Simulation summary

r2SCAN+U predicts that AgNi₂AuO₄ [P6̄m2] has a Re εr at 633 nm wavelength of 2.2 and an imaginary part of the relative permittivity at 633 nm of 4.8.
DFT-r2SCAN gives Sc₆CuAl₅ [Cmmm] (remark: metallic, and in good metals electrons carry most of the heat) a bulk modulus divided by modulus of rigidity of 1.96, a longitudinal wave speed cL of 6.41 km s⁻¹, a transverse sound velocity of 3.53 km s⁻¹, a Debye velocity of 3.94 km s⁻¹, a TD of 440 K and a glass limit of κ_lat of 1.1 W/(m K).
DFT-r2SCAN predicts that LaAu8Ga4 [I4/mmm] has a Ga 4s orbital occupancy per atom of 1.2, a Ga 4s-band center vs. EF (occupied states) of -7.23 eV, a Ga 4p orbital occupancy per atom of 2.5 and a Ga 4p-band center vs. EF (occupied states) of -4.35 eV.
DFT-r2SCAN gives Ti₅BSb₃ [P6₃/mcm] a second-order elastic constant C11 of 242 GPa, a second-order elastic constant C12 of 77.1 GPa, a second-order elastic constant C13 of 64.7 GPa, a second-order elastic constant C33 of 237 GPa and a second-order elastic constant C44 of 83.8 GPa.
DFT-r2SCAN gives Ni₂SeS [Cmm2] a bulk modulus B0 of 48 GPa.
DFT-r2SCAN gives BaIr₂SnSb [P2₁/m] an interband contribution to ε2 at 0.5 eV of 67, an interband contribution to ε2 at 0.75 eV of 48, an interband contribution to ε2 at 1 eV of 31, an interband contribution to ε2 at 1.25 eV of 26, an interband contribution to ε2 at 1.5 eV of 20 and an interband contribution to ε2 at 2 eV of 16.
DFT-r2SCAN predicts that Cr₃Mn₃Ni₁₆Si₇ [R3m] has a distance between the nearest nickel and silicon atoms of 2.24 Å, a distance between the nearest manganese and nickel atoms of 2.61 Å and a distance between the nearest chromium and nickel atoms of 2.64 Å.
DFT-r2SCAN predicts that Sc₂InAlC [P4/mmm] has an E_f of -0.6 eV/atom.
DFT-r2SCAN gives PdAg₂Au₂ [P1̄] a mean Bader effective charge QB of Pd of -0.06 e, a mean Bader effective charge QB of Ag of 0.20 e and a mean Bader effective charge QB of Au of -0.18 e.
r2SCAN with spin–orbit coupling gives Ba₄Ti₃O₁₀ [Fmm2] a spin-orbit-induced spin splitting in the valence band of 0.00 meV and a CB spin splitting of 1 meV.
DFT-r2SCAN gives Ta₄Mn₂Si₅ [Ibam] a total DOS at the Fermi energy calculated with SOC of 0.38 per eV per atom and an atomisation energy per atom including spin-orbit effects of 5.94 eV/atom.
r2SCAN+U gives Ca3Fe2Ge3O12 [Ia-3d] a volume per atom of 12 Å3/atom. Measurements on it find a volume of 11.69 Å³/atom (300 K, diffraction).